First-principles data

formula & symmetry & system & functional & remark & result & measured \\
\hline
Cd2GeSiN4 & I-4 & - & r2SCAN+D3(BJ)-ATM & - & E$_f$ -0.4 eV atom⁻¹ & - \\
Pt2Mo-type MoNi$_2$ & Immm & -1.5% equibiaxial strain in (001) & r2SCAN & - & lowest optical-branch frequency at the BZ center (negative for an imaginary mode) 164.5 cm-1 & - \\
monoclinic Na$_2$SnCl$_4$F$_2$ & C2/m & - & HSE06 & doubtful: the cell and its end members may not have kept one structure & ΔH$_{mix}$ relative to Na$_2$SnF$_6$ (P-31m) and Na$_2$SnCl$_6$ (P-31m) 13.15 meV atom⁻¹ & - \\
rhombohedral LuAgSeTe & R-3m & - & r2SCAN & - & V/N 26 A^3/atom & - \\
tetragonal CsAgC$_2$ & P4$_2$/mmc & - & r2SCAN & - & lowest optical-branch frequency at the BZ center (negative for an imaginary mode) 29.13 cm-1; ε$_∞$ (isotropic average) 3.117; mean long-wavelength refractive index 1.766; optical birefringence (extraordinary minus ordinary) -0.195 & - \\
Li2GeO3 & Cmc21 & on the lattice of Li2SiO3 & DSH & - & calculated direct gap E$_g$,dir 7.857 eV & unstrained Li2GeO3 (Cmc21): optical gap = 6.0 eV \\
tetragonal TaTiMoRh & P4mm & - & HSEsol & - & V/N 15 A^3/atom & - \\
trigonal LaH$_2$I & P-3m1 & applied [11-20]–[0001] shear of +1.8% & HSE06+D3 & without LO-TO splitting & maximum zone-center phonon frequency (no LO-TO splitting) 1060 cm-1 & - \\
tetragonal YZnGa$_2$ & P4/mmm & - & SevenNet-0 (machine-learned potential) & without LO-TO splitting & maximum zone-center phonon frequency (no LO-TO splitting) 165 cm-1 & - \\
triclinic Ba$_2$CaB$_2$Se$_4$S$_2$ & P-1 & - & PBEsol & - & polycrystalline longitudinal sound velocity 3.729 km/s; v$_t$ (polycrystal) 1.886 km/s; elastic-constant Debye temperature T$_D$ 214.3 K & - \\
monoclinic AlInSiS & Cc & - & DSH & - & calculated VBM–CBM gap 2.0 eV & - \\
cubic CdSc$_3$N & Pm-3m & keeping the MgSc$_3$N lattice & PBEsol & without LO-TO splitting & maximum zone-center phonon frequency (no LO-TO splitting) 407 cm-1 & - \\
rhombohedral Sc$_2$ZnSnO$_6$ & R3 & -2% axial strain in the [0001] direction & evGW0@r2SCAN & - & calculated VBM–CBM gap 5.4 eV & - \\
tetragonal AuAgSn & P4/nmm & - & r2SCAN & - & ρλ along the c-axis 12.89 10⁻¹⁶ Ω m² & - \\
tetragonal Sc$_2$CoAl$_8$ & P4/mmm & - & HISS+SOC & - & calculated VBM–CBM gap 0.0 eV & - \\
monoclinic ordered Hf$_{0.5}$Zr$_{0.5}$V$_5$ & C2/m & +1.6% equibiaxial strain in (001) & r2SCAN & - & a-axis lattice constant 9.131 angstrom; b lattice parameter 6.266 angstrom; cell parameter along the c axis 6.674 angstrom; mass per unit volume 7.214 g/cm3; average nearest-neighbor distance 2.510 angstrom; shortest bond length from Zr to its first coordination sphere 2.768 angstrom & - \\
Sr2AgAs & Fm-3m & on the lattice of Ba2AgAs & PBE0 & - & calculated direct gap E$_g$,dir 0.771 eV & - \\
trigonal Na$_2$ThSb$_2$ & P-3m1 & - & mBJ & - & calculated VBM–CBM gap 1.3 eV & - \\
tetragonal TiSiC$_2$ & P-4m2 & - & PET-OMat-S (machine-learned potential) & - & lowest optical-branch frequency at the BZ center (negative for an imaginary mode) 241.2 cm-1; lattice thermal conductivity at room temperature, averaged over x, y and z 68.10 W/m·K; lattice thermal conductivity κ$_⊥$ (normal to c) at room temperature 81.64 W/m·K; c-axis lattice thermal conductivity at room temperature 41.01 W/m·K; κ$_l$,avg (300 K, no isotope scattering) 73.33 W/m·K & - \\
tetragonal Ge$_2$C & I-4m2 & - & PBEsol & - & density of states within about 0.2 eV of the Fermi energy 0.065 states/eV per atom & - \\
tetragonal CdBe$_4$S$_4$Se & I-4m2 & - & PBEsol & - & harmonic mean of the directional hole effective masses 0.491 mₑ; shear modulus (VRH average) 46.27 GPa; polycrystalline Young's modulus (Hill) 117.5 GPa; elastic tensor component C$_{11}$ 155.1 GPa; elastic tensor component C$_{12}$ 31.08 GPa & - \\
tetragonal ZnY$_2$ & P4/mmm & - & HSEsol+SOC & - & density of states within about 0.2 eV of the Fermi energy 0.908 states/eV per atom & - \\
Li2Al & Cmcm & - & HSE06 & - & calculated VBM–CBM gap 0.0 eV & - \\
monoclinic Na$_3$Tl$_2$InO$_6$ & C2/m & - & r2SCAN & - & mean bond length between the Na site and its 6 nearest neighbours 2.450 angstrom & - \\
A15 V$_3$Si & Pm-3n & - & MS-PBEl & - & density of states within about 0.2 eV of the Fermi energy 1.498 states/eV per atom & - \\
orthorhombic CaZn & Cmcm & - & HSE06 & without LO-TO splitting & maximum zone-center phonon frequency (no LO-TO splitting) 179 cm-1 & - \\
tetragonal BeCd$_3$Te$_4$ & I-42m & - & PBEsol & without LO-TO splitting & maximum zone-center phonon frequency (no LO-TO splitting) 431 cm-1 & - \\
orthorhombic Al$_3$VO$_4$Cl$_4$ & Fmm2 & - & HSE06+D3(BJ) & - & V/N 15 A^3/atom & - \\
chalcopyrite AgTlSe$_2$ & - & -0.75% equibiaxial strain in (100) & PET-OMAD-S (machine-learned potential) & - & V/N 28 A^3/atom & unstrained AgTlSe2 (P-31m): volume = 28.01 Å³/atom (diffraction) \\
tetragonal CsN$_2$ & I4/mmm & - & HSE06 & - & V/N 27 A^3/atom & - \\
monoclinic Mg$_3$HfZrTiN$_6$ & C2 & - & r2SCAN & - & harmonic mean of the directional hole effective masses 0.468 mₑ; highest Γ-point phonon frequency of the simulation cell 679.6 cm-1; ΔH$_{mix}$ relative to Mg$_3$HfTi$_2$N$_6$ (C2/m) and Mg$_3$HfZr$_2$N$_6$ (C2/m) 11.06 meV atom⁻¹ & - \\
PbSr3S4 & P4/mmm & - & HSE06 & - & calculated VBM–CBM gap 2.0 eV & - \\